crystal  symmetry  system  theory  computed band gap [eV]  expt.
MgO  Fm-3m  (110) surface, 4.5 Å film  GGA-PBEsol  1.30  bulk MgO (rock-salt, Fm-3m): band gap = 7.8 eV (approximate)
Pb3Sn2S5(010) surface  C2/m  8.4 Å film  GGA-PBEsol  1.09  -
SnO  Pmn21  sheet, 1 layer  HSEsol  3.35  SnO (P4/nmm): optical gap = 4.2 eV (nanostructure, 1 layer, electron energy-loss onset)
BaAg2S2(11-20) surface  P-3m1  6.5 Å film  PBE0@PBE  2.91  -
RuIrGaAl  P4mm  -  GGA-PBEsol  0.00  -
Cs2SnI6  Fm-3m  -  revTPSS  0.42  -
Nb2WMo3  Cmm2  (010) surface, 9.0 Å film  GGA-PBE  0.00  -
SrIrO3  Cmcm  -  LAK  0.00  SrIrO3 (Pnma): band gap = 0 eV (a metal, no gap)
Na2HF  P4/mmm  -  GW (G0W0 from PBE)  6.82  -
Ni3Al4  C2/m  (110) surface, 10.9 Å film  GGA-PBEsol  0.00  -
Ag2Cu  -  (0001) film, about 13 Å thick ({111} on the underlying cubic axes), with Au for the outermost Ag  DFT-LDA  0.00  -
In2GaP2As  P3m1  -  HSE03  0.63  -
Zr2Ni2In(100) surface  P4/mbm  7.2 Å film  GGA-PBE  0.00  -
Ga13C2  -  slab cut parallel to the (0001) plane, about 12 Å thick, with Sn for the outermost Ga  revPBE  0.00  -
TaWCO(11-20) surface  P3m1  7.6 Å film  GGA-PBE  0.00  -
WC-type tantalum carbide  -  -  r²SCAN  0.00  -